Simulation summary

bcc tantalum was studied in revPBE+D3, where its speed of sound for longitudinal waves equals 4.26 km s⁻¹, its shear-wave speed equals 2.10 km s⁻¹ and its Debye temperature (ΘD) equals 269 K. Experimentally, Ta (Im-3m) has a longitudinal speed of sound of 4.1 km/s (polycrystal, 293 K), a transverse speed of sound of 2.09 km/s and a Debye temperature of 240 K (bcc).
Within r2SCAN0, tetragonal rutile tin dioxide is found to have an electronic part of the relative permittivity (εel) of 3.65. When SnO2 (P42/mnm) is measured, the electronic permittivity is 4.05 (average over crystal directions).
Within r²SCAN, calcite-type gallium borate [R3̄c] is found to have a formation energy per atom of -2.33 eV per atom.
Within r2SCAN+rVV10, monoclinic K₂WO₄ (potassium tungstate) [C2/m] is found to have an atomisation energy per atom of 5.48 eV per atom.
chalcopyrite AgInS2 [I-42d] was studied in LAK, where its calculated energy gap equals 1.17 eV. When AgInS2 (I-42d) is measured, the band gap is 1.87 eV (300 K).
YAg2 [I4/mmm] was studied in PET-OMATPES (a learned potential that was trained on r2SCAN), at its own relaxed structure and not DFT's, where its formation energy per atom equals -0.33 eV per atom. In the lab, it shows a formation enthalpy of -79.8 kJ/mol (high-temperature direct synthesis calorimetry).
NaCl-type potassium bromide was studied in B3LYP, where its stiffness matrix element C33 equals 29.7 GPa, its stiffness matrix element C44 equals 5.7 GPa and its stiffness matrix element C66 equals 5.7 GPa. Measurements on it find a C44 of 5.1 GPa (rock-salt, single crystal, 293 K).
Within HSE06+D3, CaCl2-type calcium bromide [Pnnm] is found to have a formation energy per atom of -2.26 eV per atom. In experiments on it, the formation enthalpy is -161.3 kcal/mol.
Within r²SCAN, tetragonal AuI (gold(I) iodide) [P4₂/ncm] is found to have an a-axis length of 4.398 Å and a lattice parameter c of 14.343 Å. In the lab, it shows a = 4.35, c = 13.73 Å (tetragonal, powder).
Within PBEsol, orthorhombic K₂CuNbS₄ [Fddd] is found to have a volume of 25.5 Å^3/atom. In the lab, it shows a volume of 26.50 Å³/atom (diffraction).
Within r²SCAN, monoclinic gallium telluride [C2/m] is found to have a calculated Eg^dir of 1.49 eV. In experiments on GaTe (C2/m), the band gap is 1.65 eV (room-temperature photoluminescence peak).
D022 titanium trialuminide was studied in AM05, where its volume equals 15.6 Å^3/atom.